DFT results

Ga$_2$AlSi$_3$P$_3$ (space group Cm) | DD-RSH-CAM | computed bandgap: 1.72 eV
Y2PtGa2 (space group C2/m), (010) surface, 8.5 Å film | DFT (PBEsol) | computed bandgap: 0.00 eV
SnPt$_2$Ca$_2$(100) slab (space group Immm), 6.7 Å film | HSE06 hybrid DFT | computed bandgap: 0.00 eV
Sn$_2$HfSc$_3$C$_2$(11$\bar{2}$0) slab (space group P3m1), 8.3 Å film | HSE06 hybrid DFT | computed bandgap: 0.00 eV
Nb$_2$CaO$_6$ (space group C2/m) | r²SCAN+D3(BJ)-ATM | computed bandgap: 4.18 eV
Sc6Sn2O (space group P-3m1), (0001) surface, 10.2 Å film | HSE06 hybrid DFT | computed bandgap: 0.00 eV
CuHf$_2$Ge$_2$(010) slab (space group C2/m), 5.7 Å film | HSE06 hybrid DFT | computed bandgap: 0.00 eV
Cu$_6$Co$_3$TiZr$_2$ (space group Fmmm) | HSE06 hybrid DFT | computed bandgap: 0.00 eV
MoWGe$_4$ (space group P4/mmm) | HSE06 hybrid DFT | computed bandgap: 0.00 eV
InPt$_2$Hf$_2$Sb (space group I$\bar{4}$2d) | DFT (PBEsol) | computed bandgap: 0.89 eV
InPd$_2$Y$_2$, (100) surface slab, about 8 Å thick, with Ge for the outermost Pd | DFT (PBEsol) | computed bandgap: 0.00 eV
TiIr8 (space group I4/mmm), (110) surface, 23.0 Å film | DFT-LDA | computed bandgap: 0.00 eV
Ti2Cr2C3N (space group R-3m), (11-20) surface, 7.3 Å film | HSE06 hybrid DFT | computed bandgap: 0.00 eV
Sn$_3$Pt$_7$(100) slab (space group C2/m), 7.6 Å film | HSE06 hybrid DFT | computed bandgap: 0.00 eV
PbSeO4 (space group P21/c), (001) surface, 7.0 Å film | r²SCAN+rVV10 | computed bandgap: 3.92 eV [experimental value: bulk PbSeO4 (P21/c): band gap = 4.3 eV (powder, diffuse reflectance)]
MoCoGe, (001) film, about 14 Å thick (on the ordered crystal's own axes) | HSE06 hybrid DFT | computed bandgap: 0.00 eV
Sn$_3$Au$_2$(0001) slab (space group P6$_3$/mmc), 13.1 Å film | HSE06 hybrid DFT | computed bandgap: 0.00 eV
GaCu$_2$Ti(110) slab (space group Fm$\bar{3}$m), 4.2 Å film | HSE03 | computed bandgap: 0.00 eV
Bi$_6$AuPd$_3$Sb$_2$(0001) slab (space group R$\bar{3}$), 11.9 Å film | HSE06 hybrid DFT | computed bandgap: 0.00 eV
Rh3Ga (space group Pm-3m) | AM05 | computed bandgap: 0.00 eV
Au$_5$Co, (101) surface slab, about 11 Å thick ({331} on the underlying cubic axes), with Zn for the outermost Au | HSE12 | computed bandgap: 0.00 eV
Sc5GaN6 (space group C2/m), (010) surface, 14.1 Å film | HSE06 hybrid DFT | computed bandgap: 1.63 eV
Sn2PtS6 (space group C2/m), sheet, 2 layers | r²SCAN+D3(BJ)+SOC | computed bandgap: 1.75 eV
ZrP$_2$O$_7$(001) slab (space group Pnnm), 5.4 Å film | HSE03 | computed bandgap: 4.99 eV